Calculated properties

* Bi₂S₂Se in No. 166, -0.8% [11̄00] uniaxial strain: rVV10 cell volume per atom 28 Å³ per atom
* BaLa₂Te₅Zn in No. 140: GGA-PBEsol cell volume per atom 32 Å³ per atom
* GaGd₂Ir₃ in No. 166: r²SCAN cell volume per atom 18 Å³ per atom
* ordered Si₀.₅Ge₀.₁₂₅Sn₀.₃₇₅ in No. 3, -1.2% [001] uniaxial strain: SOGGA cell volume per atom 25 Å³ per atom
* ordered Ge₀.₅Si₀.₅C in No. 160, at 20 GPa: r²SCAN cell volume per atom 11 Å³ per atom
* Ga₄S₇Sr in No. 15: r²SCAN cell volume per atom 25 Å³ per atom
* Hg4SSe2Te in P-4m2: Stillinger-Weber (force field) cell volume per atom 29 Å³ per atom
* MgSi₄ in No. 87: MACE-MPA-0 (machine-learned potential) cell volume per atom 16 Å³ per atom
* strontium peroxide in No. 63: OFR2 cell volume per atom 17 Å³ per atom [experiment: SrO2 (I4/mmm): volume 13.76 Å³/atom (diffraction)]
* Cu2CdZrS2Se2 in Fmm2: r²SCAN cell volume per atom 23 Å³ per atom
* Mg3SeO2 in Cmc21: GGA-PBEsol cell volume per atom 15 Å³ per atom
* AgAlMoNb in No. 99: AM05 cell volume per atom 17 Å³ per atom
* Au₂S₄SiZn in No. 31: HSE cell volume per atom 22 Å³ per atom
* HfRuCoAl in F-43m: r²SCAN cell volume per atom 14 Å³ per atom
* AgPdZn₂ in No. 225: AM05 cell volume per atom 14 Å³ per atom
* Hg₄Se₂Te₅Zn₃ in No. 160: r²SCAN cell volume per atom 31 Å³ per atom